[r²SCAN+U] Cu2CoCrO4 (space group P-3m1): cell volume per atom = 10.3 Å3/atom
[PBE] WTaC (space group #156): density = 15.73 g/cc, E_compound − E_competing phases = 72 meV/atom, cohesion energy = 8.46 eV per atom, DOS at the Fermi level = 0.34 per eV per atom
[r²SCAN] TiNiN2 (space group #166): heat of formation = -0.88 eV per atom
[r²SCAN] potassium tetrafluorogallate (space group #36): bulk modulus K = 47 GPa
[DD-r²SCANH] TiLi5P3 (space group #44): energy by which the lowest direct gap exceeds the band gap with the DD-r2SCANH functional = 0.38 eV
[r²SCAN] Ni3Ta (space group #11): density = 12.36 g/cc, cohesion energy = 5.82 eV per atom, DOS at the Fermi level = 0.43 per eV per atom
[r²SCAN] dysprosium(III) sulfide (space group #148): density = 5.32 g/cc; vs measured: Dy2S3 (monoclinic, P21/m): density 6.08 g/cm³ (298 K)
[PBEsol] MnHfP (space group #189): maximum local moment m_max = 1.03 μ_B, μ_0M = 0.06 T, magnitude of the spin polarization at the Fermi level = 0.0 %, energy of the lowest non-ferromagnetic order relative to the ferromagnetic state = -31 meV per magnetic atom; vs measured: MnHfP (orthorhombic TiNiSi-type, Pnma): saturation moment per atom 0.6667 μB (2 K, magnetometry)
[HSE06] RbGeIO6 (space group #149): calculated band gap = 4.76 eV
[r²SCAN] IrKCs2O6 (space group #225): density = 5.43 g/cc, cohesion energy = 3.78 eV per atom
[HSE06] LiMgPdSn-type CoFeMnSi: calculated band gap = 0.00 eV
[r²SCAN] RhGe2 (space group #140), spin-restricted: cell volume per atom = 15.7 Å3/atom